Calculated properties

La$_2$ScInO$_6$ in Fm-3m, #225 | B3LYP | calculated energy gap: 4.3 eV
TaSe2 in P63/mmc | PBE+D3(BJ) | lowest ω$_{opt}$(Γ) (< 0 if imaginary): 27.50 cm⁻¹
Sc$_2$InAl$_2$N$_5$ in R-3m, #166 | PET-OMat-S+D3(BJ) (machine-learned potential) | E$_f$: -1.3 eV/atom
Pd (palladium), uniaxial [111] strain of -0.5% | GFN1-xTB (tight binding) | mean atomic volume: 16 Å3/atom; vs experiment: unstrained Pd (Fm-3m): volume = 14.75 Å³/atom (diffraction)
rutile iron difluoride in P4$_2$/mnm, #136, +2.25% shear deformation between [110] and [001] | MACE-MPA-0 (machine-learned potential) | lowest ω$_{opt}$(Γ) (< 0 if imaginary): 71.56 cm⁻¹
cubic barium metatitanate, uniaxial ε_[110] = +1%, ε$_⊥$ = 0 | PBEsol (remark: without LO-TO splitting) | highest Γ-point phonon frequency: 463 cm⁻¹; vs experiment: unstrained BaTiO3 (P4mm): highest zone-centre phonon = 519 cm⁻¹ (polycrystal, Raman)
MgI$_2$O$_6$ in P3, #143, -1.6% (0001) biaxial strain | HSE06@PBE | calculated lowest direct band-gap energy E$_{dir}$: 4.754 eV
LiSbTi2S6 in R3, +0.75% uniaxial strain along [0001] | PBE (remark: doubtful) | hole conductivity effective mass (directional harmonic mean): 1.454 mₑ
Ta$_2$Ti$_2$CN$_3$ in Pmm2, #25 | LDA (remark: doubtful: it includes the strain energy of another functional's geometry) | E$_f$: -1.6 eV/atom
Pt$_4$CuAl$_{10}$ in I4/mmm, #139, uniaxial [110] strain of +1.2% | EAM (force field) | mean atomic volume: 17 Å3/atom
calcite-type indium(III) borate in R-3c, #167 | r2SCAN | E$_f$: -2.3 eV/atom
CdI2-type magnesium dibromide, -1% (0001) biaxial strain | PBE+D3(BJ) (remark: without LO-TO splitting) | highest Γ-point phonon frequency: 311 cm⁻¹
Mg$_2$AsI in R3m, #160 | PET-MAD-S 1.6 (machine-learned potential) | stiffness matrix element C11: 54.95 GPa | stiffness matrix element C12: 28.85 GPa | stiffness matrix element C13: 8.14 GPa | stiffness matrix element C33: -3.85 GPa | stiffness matrix element C44: 3.71 GPa
PdNiGeSi in Pm, +3% biaxial strain in the (001) plane | PBE | mean atomic volume: 15 Å3/atom
Si3Ge3N8 in R3 | PET-OMat-S+D3(BJ) (machine-learned potential) | Voigt–Reuss–Hill shear modulus: 121.4 GPa | Young's modulus (Voigt–Reuss–Hill average): 308.5 GPa | stiffness matrix element C11: 414.5 GPa | stiffness matrix element C12: 139.0 GPa | stiffness matrix element C13: 114.4 GPa | stiffness matrix element C33: 452.5 GPa
colquiriite-type LiCaCrF$_6$, +6.75% shear deformation between [1-100] and [0001] | PBEsol | largest local magnetic moment (spin contribution): 2.346 μB | E(ε) − E(0): 7.897 meV per atom | shearing stress (τ): 3.063 GPa